| Compound | Symmetry | Case | Functional | Remark | Computed band gap E_g [eV] | experiment |
|---|---|---|---|---|---|---|
| Mn₃Fe₃Ge₂ | No. 166 | - | r2SCAN+rVV10 | - | 0.0 | - |
| epsilon-Ag₃Sn | No. 59 | +1.6% (010) biaxial strain | DFT (PBE) | - | 0.0 | unstrained Ag3Sn (Pmmn): band gap = 0 eV (a metal, no gap) |
| InGaAs2 | P3m1 | - | PBE0 | doubtful: the run may have ended in a false, metastable or unconverged electronic or spin state | 0.5 | Ga0.5In0.5As (alloy, F-43m): band gap = 0.81 eV |
| ordered CoGe₀.₄Si₀.₆ | No. 123 | external pressure of 8 GPa | DFT (PBE) | - | 0.0 | - |
| calcium titanium oxide | No. 221 | - | PBEsol0 | - | 4.0 | CaTiO3 (Pnma): band gap = 3.4 eV (ceramic, approximate) |
| Si₆Ge₅Sn | No. 8 | - | GLLB-SC | - | 0.5 | - |
| Cd3HgZn2Se6 | Cm | - | r2SCAN meta-GGA | - | 0.8 | - |
| tetragonal germanium oxide | - | uniaxial strain ∥ [110]: +1.5% | GW (G0W0@LDA) | - | 3.0 | unstrained GeO2 (rutile, P42/mnm): band gap = 4.68 eV (10 K, optical absorption) |